DFT results

ScBiSb2Se2Te4 (Pm) by optB88-vdW (remark: doubtful: it includes the strain energy of another functional's geometry) => formation energy -0.53 eV per atom
AuGaSe2 (I-42d) by r2SCAN (remark: without LO-TO splitting) => highest zone-center phonon frequency 236 cm⁻¹
ZrCdIn2 (P4/mmm) by PBEsol => density of states within about 0.2 eV of the Fermi level 0.322 states/eV per atom, shear modulus (Hill average) 48.83 GPa, Young's modulus (Hill average) 124.3 GPa, elastic constant C11 147.5 GPa, elastic constant C12 62.08 GPa, elastic constant C13 61.13 GPa
HfTiMoZn (P4mm) by vdW-DF3-opt2 => volume 16.6 Å³ per atom
Hf6Al3CN2 (C2/m) by HSE06 => volume 16.0 Å³ per atom
TaVSn (Imma) by r2SCAN => lowest optical phonon at the zone centre (negative if imaginary) 50.67 cm⁻¹
HfSb2 (hafnium diantimonide) (I4/mcm) by vdW-DF-C09 => volume 23.7 Å³ per atom [experiment: HfSb2 (Pnnm): volume 24.00 Å³/atom (diffraction)]
Ta2Mo3 (Fmmm) by HSEsol => calculated band gap 0.00 eV
MgBi2O6 (C2/m) by rMS-RPBEl => volume 14.5 Å³ per atom
CaAuP (P63/mmc) by PET-OMAD-S (machine-learned potential) => volume 20.2 Å³ per atom [experiment: volume 20.47 Å³/atom (diffraction)]
N (elemental nitrogen) (P42/mnm), at 1 gigapascals by HSE06+D3 => lowest optical phonon at the zone centre (negative if imaginary) 45.13 cm⁻¹
Li7O2Cl3 (I4/mmm) by PBEsol => volume 12.3 Å³ per atom